DFT results

## orthorhombic GaNaCs2As2 (Ibam)
hybrid DFT (HSE06) results
theoretical least direct gap: 1.85 eV

## triclinic tungsten sulfide tetrachloride (P-1)
hybrid DFT (HSE06) results
theoretical least direct gap: 2.77 eV

## monoclinic Hg3SiF6 (C2/m)
hybrid DFT (HSE06) results
theoretical least direct gap: 3.12 eV

## rhombohedral Mo2PbTl2O8 (R-3m)
hybrid DFT (HSE06) results
theoretical least direct gap: 4.30 eV

## monoclinic NaAsS2 (Pm)
hybrid DFT (HSE06) results
theoretical least direct gap: 0.82 eV
experimental value: NaAsS2 (P21/c): band gap 2.23 eV

## orthorhombic MgCs2Br4 (Pnma)
hybrid DFT (HSE06) results
theoretical least direct gap: 5.44 eV

## trigonal Cd2BaP2 (P-3m1)
hybrid DFT (HSE06) results
theoretical least direct gap: 1.48 eV
experimental value: band gap 1.46 eV (powder, photoluminescence)

## cubic perovskite rubidium trifluorocadmate
DFT (r2SCAN) results
theoretical least direct gap: 5.58 eV

## CuPaCl6 (R-3)
DFT (PBEsol) results
theoretical least direct gap: 1.11 eV

## trigonal HgGeTeO6 (P312)
hybrid DFT (HSE06) results
theoretical least direct gap: 3.19 eV

## MoTeO5 (C2)
hybrid DFT (HSE06) results
theoretical least direct gap: 3.59 eV

## tetragonal SnInCsTe4 (I-4)
hybrid DFT (HSE06) results
theoretical least direct gap: 1.83 eV

## kyawthuite (BiSbO4) (C2/c)
DFT (r2SCAN) results
theoretical least direct gap: 3.41 eV

## monoclinic ReBa3N4I (P2_1/m)
r²SCAN+rVV10 results
theoretical least direct gap: 2.45 eV

## rhombohedral cesium trichlorogermanate
r²SCAN+rVV10 results
theoretical least direct gap: 1.99 eV

## SbSCl (Pm)
hybrid DFT (HSE06) results
theoretical least direct gap: 2.84 eV